DFT results

tetragonal ordered ZnTe0.5Se0.5 in P-4m2, hole-type charge carriers
functional: PBEsol on HSE06 bands + SOC
drift mobility at 300 K (a): 200 cm²/(V s)
drift mobility at 300 K (c): 120 cm²/(V s)

orthorhombic Pb2TiO4 in Pnma, hole-type charge carriers
functional: r2SCAN + SOC
Seebeck coefficient at 600 K (doping 1e+18 per cm³): 708 μV/K
Seebeck coefficient at 600 K (doping 1e+19 per cm³): 510 μV/K
Seebeck coefficient at 600 K (doping 1e+20 per cm³): 314 μV/K
Seebeck coefficient at 600 K (doping 1e+21 per cm³): 134 μV/K

double perovskite Ba2MnMoO6 in Fm-3m, at 300 K
functional: r2SCAN+U
frequency below which heat is carried in 100 nm grains (50%): 93 cm-1
frequency below which heat is carried in 100 nm grains (90%): 232 cm-1

hexagonal Ba4OI6 in P63mc
functional: r2SCAN+rVV10
mean phonon frequency (Ba): 83 cm-1
mean phonon frequency (O): 287 cm-1
mean phonon frequency (I): 69 cm-1

Nd2SiO5 in P21/c
functional: r2SCAN meta-GGA
mean phonon frequency (Nd): 143 cm-1
mean phonon frequency (Si): 592 cm-1
mean phonon frequency (O): 450 cm-1

monoclinic Pd(SO4)2 in C2/m
functional: r2SCAN+rVV10
mean phonon frequency (Pd): 249 cm-1
mean phonon frequency (S): 635 cm-1
mean phonon frequency (O): 517 cm-1

tetragonal thallium indium diselenide
functional: r2SCAN+rVV10 and r2SCAN
strongest infrared line: 176 cm-1
strongest infrared line's intensity: 327 km/mol
total infrared intensity: 799 km/mol
highest polar longitudinal frequency: 219 cm-1

tetragonal Hg3BeS4 in I-42m, hole-type charge carriers
functional: HSE06 + SOC
highest power factor over relaxation time (300 K): 17 ×10¹⁰ W/(m K² s)
highest power factor over relaxation time (600 K): 50 ×10¹⁰ W/(m K² s)
highest power factor over relaxation time (900 K): 76 ×10¹⁰ W/(m K² s)

tetragonal Cu2RuO5 in P4mm
functional: r2SCAN+rVV10
remark: without LO-TO splitting
highest zone-center phonon frequency: 1003 cm-1

monoclinic CdZn2Te3 in Cc, hole-type charge carriers
functional: HSE06 + SOC
Seebeck coefficient at 300 K (doping 1e+18 per cm³): 461 μV/K
Seebeck coefficient at 300 K (doping 1e+19 per cm³): 266 μV/K
Seebeck coefficient at 300 K (doping 1e+20 per cm³): 100 μV/K
Seebeck coefficient at 300 K (doping 1e+21 per cm³): 28 μV/K

rhombohedral Y2AgF7 in R-3m, electron transport
functional: r2SCAN + SOC
highest power factor over relaxation time (300 K): 4.4 ×10¹⁰ W/(m K² s)
highest power factor over relaxation time (600 K): 10 ×10¹⁰ W/(m K² s)
highest power factor over relaxation time (900 K): 16 ×10¹⁰ W/(m K² s)

rhombohedral Ba2NF in R-3m
functional: r2SCAN meta-GGA
rms displacement at 298 K (Ba, c): 0.105 Å
rms displacement at 298 K (Ba, perpendicular to c): 0.111 Å
rms displacement at 298 K (N, c): 0.148 Å
rms displacement at 298 K (N, perpendicular to c): 0.131 Å
rms displacement at 298 K (F, c): 0.144 Å
rms displacement at 298 K (F, perpendicular to c): 0.166 Å

ErPtSb in F-43m, electrons
functional: HSE06 hybrid DFT
Seebeck coefficient at 900 K (doping 1e+18 per cm³): -184 μV/K
Seebeck coefficient at 900 K (doping 1e+19 per cm³): -473 μV/K
Seebeck coefficient at 900 K (doping 1e+20 per cm³): -313 μV/K
Seebeck coefficient at 900 K (doping 1e+21 per cm³): -152 μV/K

tetragonal LaInOSe2 in P4/nmm
functional: HSE06 + SOC
undoped Seebeck coefficient (900 K): -111 μV/K

trigonal BiScV2O8 in P-3m1
functional: r2SCAN meta-GGA
remark: has imaginary modes
electronic permittivity: 4.35
refractive index: 2.09
birefringence: 0.156
reflectance below the gap: 0.124
electronic polarisability: 22.2 Å³ per formula unit
highest polar longitudinal frequency: 1001 cm-1

trigonal BaCa2As2 in P-3m1
functional: r2SCAN + SOC
undoped Seebeck coefficient (a, 900 K): -804 μV/K
undoped Seebeck coefficient (c, 900 K): -865 μV/K

monoclinic AuTeI in P21/c, electron transport
functional: HSE06 + SOC
Seebeck coefficient at 900 K (doping 1e+18 per cm³): -619 μV/K
Seebeck coefficient at 900 K (doping 1e+19 per cm³): -537 μV/K
Seebeck coefficient at 900 K (doping 1e+20 per cm³): -341 μV/K
Seebeck coefficient at 900 K (doping 1e+21 per cm³): -145 μV/K

orthorhombic BaYAgSe3 in Cmcm, electron transport
functional: r2SCAN + SOC
Seebeck coefficient at 600 K (doping 1e+18 per cm³): -550 μV/K
Seebeck coefficient at 600 K (doping 1e+19 per cm³): -354 μV/K
Seebeck coefficient at 600 K (doping 1e+20 per cm³): -170 μV/K
Seebeck coefficient at 600 K (doping 1e+21 per cm³): -51 μV/K

triclinic calcium manganese pyrophosphate (CaMnP2O7) in P-1, at T = 600 K
functional: r2SCAN+U
lattice thermal conductivity (a): 1.4 W/(m K)
lattice thermal conductivity (b): 1.7 W/(m K)
lattice thermal conductivity (c): 1.5 W/(m K)

orthorhombic Zn2VN3 in Cmc21, electron transport
functional: HSE06 + SOC
highest power factor over relaxation time (300 K): 3.7 ×10¹⁰ W/(m K² s)
highest power factor over relaxation time (600 K): 9.9 ×10¹⁰ W/(m K² s)
highest power factor over relaxation time (900 K): 17 ×10¹⁰ W/(m K² s)

orthorhombic Bi3InSe6 in Cmc21
functional: r2SCAN+rVV10 and r2SCAN
largest longitudinal e: 1.92 C/m²
largest longitudinal d: 61.9 pC/N
largest shear d: 149 pC/N
largest longitudinal g: 74.8 mV m/N
largest thickness coupling k2: 6.9 %
largest shear thickness coupling k2: 17.1 %

orthorhombic vanadium monoxide (VO) in Pmmn
functional: r2SCAN+U
volume: 10.0 Å³/atom
experimental value: VO (Fm-3m): volume = 8.74 Å³/atom (diffraction)

cubic Bi12SnO20 in I23, hole-type charge carriers
functional: HSE06 + SOC
Seebeck coefficient at 900 K (doping 1e+18 per cm³): 762 μV/K
Seebeck coefficient at 900 K (doping 1e+19 per cm³): 564 μV/K
Seebeck coefficient at 900 K (doping 1e+20 per cm³): 367 μV/K
Seebeck coefficient at 900 K (doping 1e+21 per cm³): 181 μV/K

trigonal SrZn2F6 in P-31m
functional: r2SCAN meta-GGA
vibrational free energy (50 K): 44 meV/atom
vibrational free energy (100 K): 41 meV/atom
vibrational free energy (200 K): 26 meV/atom
vibrational free energy (298 K): 3 meV/atom
vibrational free energy (600 K): -111 meV/atom
vibrational free energy (1000 K): -320 meV/atom